GAM gives Rb$_2$PdF$_3$Br (Amm2, #38) (remark: doubtful) an orientationally averaged effective hole mass (harmonic average) of 2.386 m₀.
r2SCAN+D3(BJ)-ATM gives gahnite (ZnAl$_2$O$_4$) ((110)-plane biaxial strain: -1%) a static k value of 8.3. In experiments on unstrained ZnAl2O4 (spinel, Fd-3m), the static permittivity is 8.5 (ceramic, microwave frequency).
DFT-r2SCAN predicts that BaZnGa2Al (I-4m2) (+1% uniaxial strain along [001]) (remark: without LO-TO splitting) has a highest phonon wavenumber at q = 0 (without LO–TO splitting) of 254 cm-1.
vdW-DF2 gives In$_2$CdF$_4$ (I4/mmm, #139) a softest optical mode frequency at q = 0 (negative if unstable) of 42.42 cm-1.
DFT-r2SCAN gives AgCu$_2$PS$_4$ (Pmn2$_1$, #31) ((001)-plane biaxial strain: -1.6%) a softest optical mode frequency at q = 0 (negative if unstable) of 40.47 cm-1, a mean clamped-ion dielectric constant of 7.888 and a polarization-averaged long-wavelength refractive index of 2.808.
MACE-MPA-0 (machine-learned potential) gives Zn$_3$CdO$_4$ (Pmmm, #47) a softest optical mode frequency at q = 0 (negative if unstable) of -133.7 cm-1.
DFT-PBEsol gives InAl4Sb3As2 (R3m) a softest optical mode frequency at q = 0 (negative if unstable) of 34.56 cm-1.
PBEsol+DMFT gives Ni2SnSb (P-6m2) (+2.4% biaxial strain in the (0001) plane, other dimensions held) a calculated bandgap energy of 0.00 eV.
DFT-HSE06 gives PtAg (P-6m2, #187) a calculated bandgap energy of 0.00 eV.
DFT-PBEsol predicts that CrTiSi3C5 (P3m1) (+1% biaxial strain in the (0001) plane) (remark: without LO-TO splitting) has a highest phonon wavenumber at q = 0 (without LO–TO splitting) of 803 cm-1.
CAM-B3LYP gives BeAg2TiSe4 (I-4, No. 82) (remark: without LO-TO splitting) a highest phonon wavenumber at q = 0 (without LO–TO splitting) of 433 cm-1.
PET-OMat-S (machine-learned potential) gives Ag$_6$InSb (P-6m2, #187) a cell volume per atom of 19.5 A^3/atom.
AM05+U gives MgCdZnTe$_3$ (Cm, #8) a calculated direct band gap of 1.407 eV.
DFT-r2SCAN predicts that FeCoSn$_4$ (I422, #97) has a calculated bandgap energy of 0.00 eV.
DD-r2SCANH gives MgGaAlSe3Te (P1) a calculated bandgap energy of 3.27 eV.
PET-OMat-S (machine-learned potential) gives Rb$_2$CN$_2$ (C2/m, #12) a formation energy per atom of -0.52 eV atom⁻¹.
EAM (force field) gives C15 ZrCo$_2$ (+0.8% uniaxial strain parallel to [001]) a strain-induced change in total energy of 0.368 meV/atom and a σ$_{uniaxial}$ (tensile > 0) of 1.065 GPa.
optB88-vdW gives ZnSnAsSb (R3m, #160) a formation energy per atom of -0.08 eV atom⁻¹.
PET-MAD-S 1.6 (machine-learned potential) predicts that MgHg2Zn2Se5 (I-4m2) has a softest optical mode frequency at q = 0 (negative if unstable) of 16.38 cm-1.
PET-OMat-S (machine-learned potential) gives Mo$_4$Ir$_3$Pt (Cmm2, #35) a bulk modulus B$_0$ of 291 GPa.
AM05 gives Ru$_5$Ni (P-6m2, #187) (+3.6% uniaxial strain parallel to [1-100]) a cell volume per atom of 13.0 A^3/atom.
EAM (force field) gives FePd$_2$Cu (P4/mmm, #123) (+0.75% uniaxial strain parallel to [001]) a strain-induced change in total energy of 0.128 meV/atom and a σ$_{uniaxial}$ (tensile > 0) of 0.426 GPa.
DFT-r2SCAN gives PbSi$_5$C$_6$ (Pmm2, #25) a polycrystalline shear wave velocity of 5.731 km s⁻¹ and a Θ$_D$ (elastic) of 834.8 K.
MACE-MPA-0+D3(BJ) (machine-learned potential) gives Al$_2$S$_3$ (C2/m, #12) ((001) in-plane biaxial strain of -3%, no out-of-plane cell relaxation) (remark: without LO-TO splitting) a highest phonon wavenumber at q = 0 (without LO–TO splitting) of 562 cm-1.
HISS predicts that B1 TiC (uniaxially strained by +2% along [111], zero transverse strain) has a calculated bandgap energy of 0.00 eV.
DFT-PBEsol predicts that rocksaline MgMoN$_2$ (-1% uniaxial strain parallel to [0001]) has a cell volume per atom of 9.5 A^3/atom. As measured, unstrained MgMoN2 (P63/mmc) has a volume of 9.68 Å³/atom (298 K, diffraction).
PET-OMAD-S (machine-learned potential) predicts that ScIn$_2$N$_3$ (Imm2, #44) (remark: without LO-TO splitting) has a highest phonon wavenumber at q = 0 (without LO–TO splitting) of 577 cm-1.
DFT-PBEsol gives Au$_2$Ag$_5$ (C2/m, #12) a bulk modulus B$_0$ of 134 GPa.
DFT-HSE06 gives SrAlGaB$_2$O$_7$ (R3, #146) ((0001)-plane biaxial strain: +1.5%) (remark: without LO-TO splitting) a highest phonon wavenumber at q = 0 (without LO–TO splitting) of 1280 cm-1.
DFT-PBEsol predicts that Ag2NiSn (P4/mmm) (on the lattice of Cu2NiSn) has a direction-averaged resistivity scaling figure of merit (ρ$_{0λ}$) of 7.864 10⁻¹⁶ Ω m², a resistivity–mean free path product in the basal plane of 7.562 10⁻¹⁶ Ω m² and a c-axis resistivity scaling figure of merit (ρ$_{0λ}$) of 8.547 10⁻¹⁶ Ω m².
PBEsol0 predicts that Ba2YSbO6 (R-3) has a calculated direct band gap of 6.433 eV.
TASK predicts that SrSiO3 (P212121) (remark: doubtful) has an orientationally averaged effective hole mass (harmonic average) of 4.605 m₀.